DFT results

tetragonal ordered AlAs0.8Sb0.2 in I-4m2
functional: vdW-DF3-opt2
volume per atom: 24.4 Å^3/atom

trigonal Mo2 S7 Se1 W2 in P3m1, ε_biax = -0.75% in the (0001) plane
functional: PET-OMAD-S+D3(BJ) (machine-learned potential)
volume per atom: 16.5 Å^3/atom

ScGeS in P4/nmm
functional: DFT-HSE06
volume per atom: 18.1 Å^3/atom

orthorhombic Cu1 Sn2 in Pnnm
functional: DFT-PBEsol
volume per atom: 21.7 Å^3/atom

rhombohedral Ta2 Ti1 W4 in R-3m
functional: DFT-PBEsol
volume per atom: 16.1 Å^3/atom

monoclinic Br2 Se2 Ti1 in C2/m
functional: BEEF-vdW
volume per atom: 28.4 Å^3/atom

InGa3As2Sb2 in R3m, +3% biaxial strain in the (11-20) plane
functional: PET-OMat-S (machine-learned potential)
volume per atom: 29.6 Å^3/atom

trigonal Cd2 Mg1 Se3 in P3m1
functional: PET-OMAD-S (machine-learned potential)
volume per atom: 27.5 Å^3/atom

tetragonal Cu1 Ru1 Sn1 in P4/nmm
functional: DFT-HSE06
volume per atom: 15.4 Å^3/atom

hexagonal Al1 Ta2 in P63/mmc
functional: HSEsol+SOC
volume per atom: 16.7 Å^3/atom

tetragonal Mo5 Nb1 W2 in P-4m2
functional: DFT-r2SCAN
volume per atom: 16.2 Å^3/atom

tetragonal In1 Mg5 Si1 in P4/mmm
functional: DFT-r2SCAN
volume per atom: 22.0 Å^3/atom

La3O4Br in P4/mmm
functional: rMS-RPBEl
volume per atom: 20.8 Å^3/atom

hexagonal Li1 Na2 Sb1 in P63/mmc
functional: DFT-HSE06
volume per atom: 25.7 Å^3/atom

3C-SiC in F-43m, ε_biax = +4.5% in the (111) plane
functional: GAM
volume per atom: 11.1 Å^3/atom
measured: unstrained SiC (F-43m): volume 10.35 Å³/atom (diffraction)

cubic Co2 Fe1 Si1 in Fm-3m, -2.4% strain applied along the [001] axis
functional: MACE-MPA-0 (machine-learned potential)
volume per atom: 11.0 Å^3/atom